{"formula": "trigonal ordered Ga0.75Al0.25P", "sg": "P3m1, #156", "case": "same cell size and shape as Ga3AlAs4", "xc": "DFT-r2SCAN", "remark": "without LO-TO splitting", "highest optical phonon frequency at Γ [cm^-1]": 396}
{"formula": "monoclinic ordered W0.75Mo0.25Si2", "sg": "C2/m, #12", "case": "at a pressure of 8 GPa", "xc": "DFT-PBEsol", "maximum first-shell bond length around tungsten [angstrom]": 2.594, "relative volume change [%]": -3.209}
{"formula": "tetragonal CsLaSn2S6", "sg": "P4/mmm, #123", "xc": "PET-OMat-S (machine-learned potential)", "ΔHf [eV atom⁻¹]": -0.85}
{"formula": "CsCl-type CsF", "xc": "B3PW91", "computed energy band gap [eV]": 8.49, "experiment": "CsF (Fm-3m): band gap = 9.9 eV"}
{"formula": "rhombohedral ScBN2", "sg": "R3m, #160", "xc": "DFT-PBE", "ΔHf [eV atom⁻¹]": -0.66}
{"formula": "trigonal HgZnSTe", "sg": "P3m1, #156", "xc": "Stillinger-Weber (force field)", "lowest optical phonon frequency at Γ (imaginary shown as negative) [cm^-1]": 66.00}
{"formula": "cubic TiRu2Al", "sg": "Fm-3m, #225", "case": "same cell size and shape as TiNi2Al", "xc": "PBE+SOC", "N(E) within ~0.2 eV of EF [states/eV per atom]": 0.788, "average vF [10⁵ m/s]": 3.643}
{"formula": "orthorhombic In3Al3P3Sb2As", "sg": "Pmm2, #25", "xc": "PET-MAD-S 1.6 (machine-learned potential)", "cell volume per atom [A^3/atom]": 26.0}
{"formula": "tetragonal CoFeN2", "sg": "P-4m2, #115", "case": "ε_biax = +0.8% in the (001) plane", "xc": "DFT-PBEsol", "strain along the (001) plane normal [%]": -1.079}
{"formula": "orthorhombic Hf2MoNbO8", "sg": "Amm2, #38", "xc": "DFT-PBEsol", "ΔHf [eV atom⁻¹]": -2.78}
{"formula": "zinc-blende MnTe", "case": "at a pressure of 3 GPa", "xc": "DFT-PBE", "average vF [10⁵ m/s]": 2.169, "spin polarization near EF [%]": -44.09, "maximum local spin moment [Bohr magnetons]": 4.285, "experiment": "MnTe (NiAs type, P63/mmc) at ambient pressure: ordered moment = 5 μB (for Mn)"}
{"formula": "rock-salt NbC", "case": "same cell size and shape as NbN", "xc": "DFT-PBE", "N(E) within ~0.2 eV of EF [states/eV per atom]": 0.354, "average vF [10⁵ m/s]": 8.308}
{"formula": "Ta2Ru3Co3", "sg": "Pmmm", "case": "+6.75% shear strain between [010] and [100]", "xc": "r2SCAN+rVV10", "N(E) within ~0.2 eV of EF [states/eV per atom]": 0.984}
{"formula": "rhombohedral CrNbN2", "sg": "R-3m, #166", "xc": "DFT-PBEsol", "cell volume per atom [A^3/atom]": 9.4}
{"formula": "Cd3SiGe2N6", "sg": "C2/m", "xc": "DFT-PBEsol", "computed lowest direct band-gap energy E_dir [eV]": 1.342}
{"formula": "InGa3O6", "sg": "Cm", "case": "+1.6% uniaxial strain along [001]", "xc": "HSE06@PBE", "computed energy band gap [eV]": 3.22, "experiment": "(In0.25Ga0.75)2O3 (alloy): band gap = 4.55 eV (film)"}